{"compound": "GdAu2", "space_group": "P6/mmm", "system": "external pressure of 3 GPa", "method": "MACE-MPA-0 (machine-learned potential)", "K_0 [GPa]": 94}
{"compound": "HgCd2SeTe2", "space_group": "Imm2", "method": "PET-MAD-S 1.6+D3(BJ) (machine-learned potential)", "K_0 [GPa]": 43}
{"compound": "wurtzite CdS", "space_group": "P63mc", "method": "PET-OMat-S (machine-learned potential)", "K_0 [GPa]": 53, "lab value": "bulk modulus 62 GPa (wurtzite, 298 K)"}
{"compound": "Ir2PtPdSi4", "space_group": "Pm", "method": "PET-MAD-S 1.6 (machine-learned potential)", "K_0 [GPa]": 173}
{"compound": "Fe4Pd2AlBi", "space_group": "R3m", "method": "PET-OMat-S (machine-learned potential)", "K_0 [GPa]": 110}
{"compound": "Pt7Au", "space_group": "Fm-3m", "method": "EAM (force field)", "K_0 [GPa]": 267}
{"compound": "W2TeO9", "space_group": "Cmmm", "method": "DFT-PBE", "K_0 [GPa]": 165}
{"compound": "Mn3Sb", "space_group": "Pm-3m", "method": "DFT-PBE", "K_0 [GPa]": 172}
{"compound": "ScAlO3", "space_group": "R-3", "method": "DFT-r2SCAN", "K_0 [GPa]": 217, "lab value": "ScAlO3 (Pnma): bulk modulus 218 GPa (isothermal equation of state from diffraction to 5.2 GPa)"}
{"compound": "Cu", "space_group": "Fm-3m", "method": "DFT-PBE", "K_0 [GPa]": 140, "lab value": "bulk modulus 140 GPa (293 K, soft)"}
{"compound": "bcc Fe", "method": "DFT-PBEsol", "K_0 [GPa]": 216, "lab value": "bulk modulus 160 GPa (bcc)"}
{"compound": "LaPb3", "space_group": "Pm-3m", "method": "CHGNet 0.3.0 (machine-learned potential)", "K_0 [GPa]": 45}
{"compound": "Al7P4As2Sb", "space_group": "Cm", "method": "SevenNet-l3i5 (machine-learned potential)", "K_0 [GPa]": 70}
{"compound": "ordered InP0.25As0.75", "space_group": "Amm2", "method": "SevenNet-0 (machine-learned potential)", "K_0 [GPa]": 45}
{"compound": "Cd2AsBr", "space_group": "P3m1", "method": "r2SCAN+rVV10", "remark": "doubtful: the cell is unstable against strain in DFT", "K_0 [GPa]": 33}
{"compound": "HfZrN2", "space_group": "P4/mmm", "system": "on the lattice of HfTiN2", "method": "DFT-PBE", "K_0 [GPa]": 392}
{"compound": "ordered Si0.5Sn0.5", "space_group": "I212121", "method": "PET-OMat-S (machine-learned potential)", "K_0 [GPa]": 53}
{"compound": "LiBiI4", "space_group": "C2/m", "method": "MACE-MPA-0+D3(BJ) (machine-learned potential)", "K_0 [GPa]": 14}
{"compound": "Ru2Co3Au3", "space_group": "P4mm", "method": "MACE-MPA-0 (machine-learned potential)", "K_0 [GPa]": 165}
{"compound": "LiPd7", "space_group": "Fm-3m", "method": "PET-OMAD-S (machine-learned potential)", "K_0 [GPa]": 171}
{"compound": "diamond-cubic Ge", "method": "DFT-r2SCAN", "K_0 [GPa]": 72, "lab value": "bulk modulus 74.9 GPa (298 K)"}
{"compound": "InGa2AlO6", "space_group": "Cm", "method": "MACE-MPA-0 (machine-learned potential)", "K_0 [GPa]": 141}
{"compound": "Y3Sc4GaN8", "space_group": "Pmmm", "method": "DFT-PBEsol", "K_0 [GPa]": 191}
{"compound": "CuCd3", "space_group": "Pm-3m", "method": "DFT-PBEsol", "K_0 [GPa]": 82}